## hcp yttrium (P6_3/mmc)
GGA-PBEsol results
remark: doubtful
resistivity from phonons at 300 K (in the basal plane): 70.69 μΩ cm
resistivity from phonons at 300 K (along c): 32.57 μΩ cm
electron-phonon coupling constant λ: 0.667
electrons' mean free path at 300 K: 2.169 nm
experimental value: resistivity = 72 μΩ cm (α, hcp, in the basal plane, 298 K), resistivity = 35.5 μΩ cm (α, single crystal, along c, 298 K), electron–phonon coupling constant = 0.3 (α)

## Al (Fm-3m), -0.8% biaxial strain in the (111) plane
r²SCAN results
resistivity from phonons at 300 K (in the basal plane): 2.046 μΩ cm
resistivity from phonons at 300 K (along c): 1.981 μΩ cm
electron-phonon coupling constant λ: 0.357
electrons' mean free path at 300 K: 28.72 nm
experimental value: unstrained Al (Fm-3m): resistivity = 2.8 μΩ cm (293 K), electron–phonon coupling constant = 0.4; unstrained Al (fcc, Fm-3m): resistivity = 2.65 μΩ cm (300 K)

## TiTa2C3 (P-3m1), lattice parameters set to ZrTa2C3 values
GGA-PBEsol results
resistivity from phonons at 300 K (in the basal plane): 25.04 μΩ cm
resistivity from phonons at 300 K (along c): 24.01 μΩ cm
electron-phonon coupling constant λ: 0.746
electrons' mean free path at 300 K: 3.825 nm

## tantalum diantimonide (TaSb2) (I4/mcm)
r²SCAN results
resistivity from phonons at 300 K (in the basal plane): 46.82 μΩ cm
resistivity from phonons at 300 K (along c): 31.61 μΩ cm
electron-phonon coupling constant λ: 0.613
electrons' mean free path at 300 K: 4.067 nm

## hcp metallic silver
r²SCAN results
resistivity from phonons at 300 K (in the basal plane): 1.891 μΩ cm
resistivity from phonons at 300 K (along c): 1.942 μΩ cm
electron-phonon coupling constant λ: 0.147
electrons' mean free path at 300 K: 46.06 nm
experimental value: Ag (Fm-3m): resistivity = 1.63 μΩ cm (bulk), resistivity = 1.59 μΩ cm (DC), electron–phonon coupling constant = 0.13 (recommended thermodynamic lambda)

## CsCl-type YZn, (001) biaxial strain, ε∥ = +2%, ε⊥ = 0
r²SCAN results
resistivity from phonons at 300 K (in the basal plane): 36.71 μΩ cm
resistivity from phonons at 300 K (along c): 42.93 μΩ cm
electron-phonon coupling constant λ: 0.533
electrons' mean free path at 300 K: 3.242 nm
experimental value: unstrained YZn (β' (ordered beta-brass type), Pm-3m): resistivity = 30 μΩ cm (single crystal, 298 K, approximate value)

## delta-Al3Ni2 (P-3m1), at a pressure of 2 GPa
GGA-PBEsol results
resistivity from phonons at 300 K (in the basal plane): 4.491 μΩ cm
resistivity from phonons at 300 K (along c): 6.329 μΩ cm
electron-phonon coupling constant λ: 0.134
electrons' mean free path at 300 K: 29.44 nm

## rock salt scandium monoarsenide, under biaxial strain of +2% in the (001) plane
r²SCAN results
resistivity from phonons at 300 K (in the basal plane): 22.48 μΩ cm
resistivity from phonons at 300 K (along c): 19.14 μΩ cm
electron-phonon coupling constant λ: 0.104
electrons' mean free path at 300 K: 28.35 nm
experimental value: unstrained ScAs (Fm-3m): resistivity = 219 μΩ cm (powder, 300 K, four-lead)

## hexagonal rhenium diboride, +1% strain applied along the [0001] axis
r²SCAN results
resistivity from phonons at 300 K (in the basal plane): 13.18 μΩ cm
resistivity from phonons at 300 K (along c): 3.120 μΩ cm
electron-phonon coupling constant λ: 0.238
electrons' mean free path at 300 K: 16.80 nm

## AgNiAl3 (P3m1)
r²SCAN results
resistivity from phonons at 300 K (in the basal plane): 5.816 μΩ cm
resistivity from phonons at 300 K (along c): 8.104 μΩ cm
electron-phonon coupling constant λ: 0.169
electrons' mean free path at 300 K: 26.08 nm

## TiCd (P4/nmm), under biaxial strain of +3% in the (001) plane
GGA-PBEsol results
resistivity from phonons at 300 K (in the basal plane): 36.43 μΩ cm
resistivity from phonons at 300 K (along c): 38.29 μΩ cm
electron-phonon coupling constant λ: 0.578
electrons' mean free path at 300 K: 5.571 nm

## β-Sn (I41/amd), +2% biaxial strain in the (001) plane, other dimensions held
GGA-PBEsol results
resistivity from phonons at 300 K (in the basal plane): 10.19 μΩ cm
resistivity from phonons at 300 K (along c): 15.26 μΩ cm
electron-phonon coupling constant λ: 0.860
electrons' mean free path at 300 K: 7.778 nm
experimental value: unstrained Sn (I41/amd): electron–phonon coupling constant = 0.69 (by McMillan's formula, from measured Tc with mu*=0.1 and mean phonon frequency 110 K); unstrained Sn (tetragonal, I41/amd): resistivity = 13.3 μΩ cm (along c, 298 K); unstrained Sn (β, I41/amd): resistivity = 9.9 μΩ cm (single crystal, in the basal plane, 298 K)